{"formula": "W2S3Se", "sg": "#156", "case": "in the Ge2S3Se lattice", "xc": "rev-vdW-DF2", "calculated band gap [eV]": 0.00}
{"formula": "K3TaNb2O9", "sg": "Amm2", "case": "+1.5% biaxial strain in the (100) plane", "xc": "PBE0@PBE", "calculated band gap [eV]": 4.78}
{"formula": "zinc-blende BP", "sg": "F-43m", "case": "-1.5% biaxial strain in the (001) plane", "experimental value": "unstrained BP (F-43m): band gap 2.0 eV (298 K)", "xc": "GFN1-xTB (tight binding)", "calculated band gap [eV]": 1.92}
{"formula": "wurtzite lithium chloride", "case": "(0001)-plane biaxial strain: -2.4%", "experimental value": "unstrained LiCl (Fm-3m): band gap 9.4 eV", "xc": "GW (G0W0 from LDA)", "calculated band gap [eV]": 8.98}
{"formula": "Ga2SeS", "sg": "#186", "case": "-1.5% biaxial strain parallel to (0001), zero out-of-plane strain", "xc": "HSE06@PBE", "calculated band gap [eV]": 2.13}
{"formula": "FePtNi6", "sg": "#25", "case": "(010)-plane biaxial strain: +2%", "xc": "SCAN", "calculated band gap [eV]": 0.00}
{"formula": "AlN (aluminium nitride)", "sg": "#194", "case": "under uniaxial strain of +0.75% in the [11-20] direction", "experimental value": "unstrained AlN (wurtzite, P63mc): band gap 6.2 eV (300 K, direct)", "xc": "HSEsol", "calculated band gap [eV]": 6.14}
{"formula": "GeBi4Te7", "sg": "#164", "experimental value": "band gap 0.21 eV (electrical resistivity)", "xc": "HSE06@PBE", "calculated band gap [eV]": 0.66}
{"formula": "cadmium thiochromite thiospinel", "experimental value": "optical gap 1.57 eV (spinel, optical measurements)", "xc": "PBE+U", "calculated band gap [eV]": 1.18}
{"formula": "CuPt-ordered In2AsSb", "experimental value": "InAs0.50Sb0.50 (alloy, zinc blende, F-43m): band gap 0.11 eV (film, 5 K, magneto-infrared transmission)", "xc": "PBE", "calculated band gap [eV]": 0.00}
{"formula": "Mg4NPCl2", "sg": "#119", "xc": "PBEsol", "calculated band gap [eV]": 1.56}
{"formula": "ZrGeO4 (zirconium orthogermanate)", "sg": "#115", "case": "in the ZrHfO4 lattice", "xc": "MS2", "calculated band gap [eV]": 0.54}